Simulation summary

Ti3S(001) surface (space group P4/nmm) | DFT (PBEsol) | workfunction: 4.25 eV
YN (space group P63/mmc), neutral N vacancy, N-rich | r2SCAN meta-GGA | ΔEf: 3.80 eV
hübnerite (manganese tungstate) | r2SCAN meta-GGA | largest atomic magnetic moment: 4.08 Bohr magnetons | magnetic polarization J: 0.00 T | energy advantage of parallel spin alignment over the best alternative arrangement: -22 meV per magnetic atom; vs experiment: ordered moment 4.5 μB (wolframite, monoclinic P2/c, for Mn, 9 K, neutron diffraction)
Ni15Ir8B6 (space group Fm-3m) | r2SCAN meta-GGA | calculated Eg: 0.00 eV
Ca5Al6V4O24 (space group I4122), ion: Cu, by: interstitial, directions: 1 | HSE06 (on a learned potential's structures, which DFT didn't relax again where its forces were small, with any size correction from that potential's own relaxations, and in HSE06's lattice) | Em (Cu_i, lowest-barrier path, HSE06): 2.96 eV
ZnMoN2 (space group P63mc) | r2SCAN meta-GGA | rigidity modulus: 112 GPa | Young's modulus: 294 GPa
Co3Ru3In2Al4(001) surface (space group P4/mmm) | RPBE (remark: on the first side of (001), O next to Co and In, H to Co and Ru) | DFT-RPBE H2O dissociation barrier starting from the gas-phase molecule: 0.87 eV | RPBE transition-state energy for H2O dissociation: 0.87 eV | DFT-RPBE energy of side-by-side H2O dissociation products: -0.27 eV
Ba2AlTaO6 (space group Fm-3m) | DD-r2SCANH with spin-orbit coupling | energy by which the lowest direct gap exceeds the band gap with the DD-r2SCANH functional: 0.00 eV
Pd4Te (space group P-421c) | DFT-LDA | bulk elastic modulus: 174 GPa
AgGaAl2P2S2 (space group Pmc21), carriers: holes | HSE06 hybrid DFT | minimum effective mass of holes over all directions at the HSE06 level: 0.25 m0 | maximum effective mass of holes over all directions with the HSE06 hybrid functional: 3.00 m0 | assured DOS mass md* for holes from HSE06: 0.89 m0 | hole Fermi surface complexity factor (HSE06): 1.8 | assured hole complexity factor calculated with the HSE06 hybrid functional: 1.8 | minimum vertical separation between the two highest valence bands near the VBM (HSE06): 0.10 eV
Na2Mg5Al18O32F2 (space group R3m) | r2SCAN meta-GGA | mean atomic volume: 10.5 Å³ per atom
enargite Cu3AsS4 | HSE06 hybrid DFT | calculated Eg: 0.94 eV; vs experiment: band gap 1.24 eV